Simulation summary

[DFT-PBEsol] TiNb3 (space group Fm-3m): volume per atom = 17.2 Å³/atom
[DFT-r2SCAN] tetragonal At₂Cs₂K₂O (space group I4/mmm, no. 139): volume per atom = 42.4 Å³/atom
[DFT-r2SCAN] tetragonal Cl₆InSeTl (space group I-4, no. 82): volume per atom = 27.1 Å³/atom
[AM05] C49 HfSi2 (space group Cmcm): volume per atom = 15.8 Å³/atom [experiment: volume = 16.23 Å³/atom (diffraction)]
[PET-OMat-S (machine-learned potential)] orthorhombic silver oxide (space group Cmcm, no. 63): volume per atom = 16.5 Å³/atom [experiment: Ag2O (Pn-3m): volume = 17.50 Å³/atom (diffraction)]
[SCAN+rVV10] monoclinic Mg₄N₆NbTa (space group Cm, no. 8), pressurized to 2.5 GPa: volume per atom = 11.9 Å³/atom
[PET-OMat-S (machine-learned potential)] TiVN (space group P4/mmm): volume per atom = 11.6 Å³/atom
[SevenNet-0 (machine-learned potential)] tetragonal Ir₂Sc₃Sn (space group P4/mmm, no. 123): volume per atom = 19.0 Å³/atom